First-principles data

DFT-HSE06 predicts that Cu2MgSiS4 (Pmn21) has a computed minimum direct band gap of 3.07 eV and a computed band gap including spin-orbit coupling of 3.06 eV. In the lab, it shows a band gap of 3.2 eV (powder, UV/Vis/NIR diffuse reflectance) and a band gap of 3.2 eV (orthorhombic). DFT-HSE06 gives Rb2AcSbTe4 (P2/m) a computed minimum direct band gap of 1.88 eV, a computed band gap including spin-orbit coupling of 1.51 eV and a computed minimum direct band gap with spin-orbit coupling of 1.68 eV. DFT-HSE06 predicts that C16H18ClNO2S (P-1) has a computed minimum direct band gap of 4.73 eV and a computed band gap including spin-orbit coupling of 4.71 eV. DFT-HSE06 predicts that KFeSiO4 (P63) has a computed minimum direct band gap of 4.62 eV. DFT-r2SCAN predicts that PbNbF6 (C2/m) has a computed minimum direct band gap of 0.81 eV and a computed band gap including spin-orbit coupling of 0.54 eV. DFT-HSE06 gives RbKGeSeS2 (C2/m) a computed minimum direct band gap of 3.06 eV and a computed band gap including spin-orbit coupling of 2.97 eV. DFT-HSE06 predicts that zircon-type ScAsO4 (I41/amd) has a computed minimum direct band gap of 6.00 eV and a computed band gap including spin-orbit coupling of 6.00 eV. DFT-HSE06 predicts that Na2DySbTe4 (P2/m) (remark: 4f levels left out) has a computed minimum direct band gap of 1.71 eV, a computed band gap including spin-orbit coupling of 1.31 eV and a computed minimum direct band gap with spin-orbit coupling of 1.52 eV.